{"formula": "cubic CsKO", "sg": "F-43m", "case": "-0.8% biaxial strain parallel to (111)", "xc": "DFT-LDA", "calculated E_gap [eV]": 1.8}
{"formula": "InBAsSb", "sg": "R3m", "xc": "PBE+D3(BJ)", "bulk modulus B [GPa]": 69}
{"formula": "simple cubic germanium", "experiment": "Ge (Fd-3m): shear modulus = 54.8 GPa, Young's modulus = 128 GPa; Ge (diamond cubic, Fd-3m): Poisson's ratio = 0.278 (125 to 375 K)", "xc": "PET-OMAD-S (machine-learned potential)", "Voigt–Reuss–Hill shear modulus [GPa]": 26.33, "VRH-averaged elastic modulus E [GPa]": 70.29, "stiffness matrix element C11 [GPa]": 156.5, "stiffness matrix element C12 [GPa]": 28.19, "stiffness matrix element C44 [GPa]": 13.06, "Hill-averaged Poisson ratio": 0.335}
{"formula": "cubic perovskite potassium tin iodide", "case": "P = 6 GPa", "xc": "DFT-LDA", "mean atomic volume [Å3/atom]": 37}
{"formula": "trigonal Mg2ZnO3", "sg": "P-3m1", "case": "+2% biaxial strain parallel to (0001)", "xc": "PBE0@PBE", "calculated smallest direct gap [eV]": 4.878}
{"formula": "trigonal SnSi7C8", "sg": "P3m1", "case": "+1.2% biaxial strain parallel to (0001)", "xc": "DFT (PBEsol)", "mean atomic volume [Å3/atom]": 11}
{"formula": "trigonal SnSi4C5", "sg": "P3m1", "xc": "r2SCAN meta-GGA", "remark": "doubtful: it includes the strain energy of another functional's geometry", "E_form [eV/atom]": 0.0}
{"formula": "β-silver aluminate", "case": "-2.4% biaxial strain parallel to (010)", "experiment": "unstrained AgAlO2 (Pna21): volume = 12.73 Å³/atom (diffraction)", "xc": "DFT (PBEsol)", "mean atomic volume [Å3/atom]": 12}
{"formula": "rhombohedral Ag6SiMoO8", "sg": "R3", "case": "+1.5% biaxial strain parallel to (10-10)", "xc": "DFT (PBE)", "elastic strain energy [meV per atom]": 1.083, "average in-plane stress (tensile positive) [GPa]": 0.808}
{"formula": "Pb3CdSeTe3", "sg": "Pmmm", "case": "-3.6% uniaxial strain along [010]", "xc": "DFT (PBEsol)", "uniaxial stress σ (positive in tension) [GPa]": -5.184}
{"formula": "Sr2CuSbO6", "sg": "Fm-3m", "case": "+1% uniaxial strain along [001]", "xc": "MACE-MPA-0 (machine-learned potential)", "elastic strain energy [meV per atom]": 0.396, "uniaxial stress σ (positive in tension) [GPa]": 0.941}
{"formula": "MgZn3S4", "sg": "Cm", "xc": "DFT (PBEsol)", "average distance from the S site to its 4 nearest neighbors [angstrom]": 2.354}
{"formula": "rhombohedral HfNbGe2", "sg": "R-3m", "xc": "DFT (PBEsol)", "remark": "doubtful: it includes the strain energy of another functional's geometry", "E_form [eV/atom]": -0.4}
{"formula": "tetragonal Co3Pt2Pd", "sg": "P4/mmm", "case": "uniaxial [110] strain of +1.6%, laterally clamped", "xc": "DFT (PBEsol)", "nearest-neighbor distance averaged over all atoms [angstrom]": 2.615, "shortest bond length from Co to its first coordination sphere [angstrom]": 2.613, "longest Co–neighbour distance in the first coordination sphere [angstrom]": 2.671}
{"formula": "LaTiSO6", "sg": "P312", "xc": "MACE-MPA-0 (machine-learned potential)", "bulk modulus B [GPa]": 150}
{"formula": "monoclinic TaVMoO8", "sg": "Cm", "xc": "DFT (PBEsol)", "E_form [eV/atom]": -2.4}
{"formula": "orthorhombic SnSi3O8", "sg": "Cmmm", "case": "+2% biaxial strain parallel to (001)", "xc": "rigid-ion Morse (force field)", "elastic strain energy [meV per atom]": 9.731, "average in-plane stress (tensile positive) [GPa]": 8.029}
{"formula": "hexagonal ScTiFeCo3", "sg": "P63/mmc", "xc": "DFT (PBE)", "maximum local spin moment [μ_B]": 2.070}
{"formula": "tetragonal Ca5Ni2Sb", "sg": "I4/mcm", "xc": "DFT (PBE)", "E_form [eV/atom]": -0.4}
{"formula": "rammelsbergite (NiAs2)", "sg": "Pnnm", "case": "-1.6% biaxial strain in the (001) plane", "xc": "r2SCAN meta-GGA", "longest As–neighbour distance in the first coordination sphere [angstrom]": 2.443, "strain along the (001) plane normal [%]": 1.475}
{"formula": "rhombohedral Al2PSb", "sg": "R3m", "xc": "DFT (PBEsol)", "mean atomic volume [Å3/atom]": 25}
{"formula": "Cu3In2GaSe6", "sg": "P-4m2", "case": "+1% biaxial strain in the (001) plane, other dimensions held", "xc": "revPBE+D3(BJ)", "calculated E_gap [eV]": 0.0}
{"formula": "trigonal Sr2SbNbTe6", "sg": "P-3m1", "xc": "PET-OMat-S (machine-learned potential)", "E_form [eV/atom]": -0.6}
{"formula": "rhombohedral Li2TaSbO6", "sg": "R3", "xc": "SevenNet-0 (machine-learned potential)", "E_form [eV/atom]": -2.2}
{"formula": "hcp magnesium", "sg": "P63/mmc", "case": "uniaxial [11-20] strain of +2.25%, laterally clamped", "xc": "PBE+D2", "remark": "doubtful", "elastic strain energy [meV per atom]": 1.814}
{"formula": "hexagonal Pd3Pt3GeSi2", "sg": "P-6", "xc": "DFT (PBE)", "mean atomic volume [Å3/atom]": 15}
{"formula": "BaCaFeNbO6", "sg": "F-43m", "case": "on the lattice of SrCaFeNbO6", "xc": "LAK", "maximum local spin moment [μ_B]": 4.168}
{"formula": "Hf2ZrNbO8", "sg": "P-4m2", "case": "+1.5% uniaxial strain along [110], other dimensions held", "xc": "DFT (PBE)", "elastic strain energy [meV per atom]": 3.169, "uniaxial stress σ (positive in tension) [GPa]": 6.401}
{"formula": "fcc rhodium metal", "case": "P = 9 GPa", "xc": "DFT (PBEsol)", "density of states N(E) averaged over approximately EF ± 0.2 eV [states/eV per atom]": 1.209, "average Fermi velocity [10⁵ m/s]": 6.448}
{"formula": "orthorhombic GeSiO4", "sg": "Cmmm", "case": "uniaxial [100] strain of +2.4%, laterally clamped", "xc": "DFT (PBE)", "wavenumber of the lowest-lying optical phonon at the Brillouin zone centre (negative if imaginary) [cm^-1]": 192.6, "average ε∞": 4.000}
{"formula": "WSeTe", "case": "freestanding sheet, both in-plane lattice constants changed by +1.2%", "xc": "DFT (PBEsol)", "remark": "without LO-TO splitting", "highest Γ-point phonon frequency [cm^-1]": 280}
{"formula": "orthorhombic ZnSnPSb", "sg": "I212121", "xc": "MACE-MPA-0+D3(BJ) (machine-learned potential)", "wavenumber of the lowest-lying optical phonon at the Brillouin zone centre (negative if imaginary) [cm^-1]": 50.06}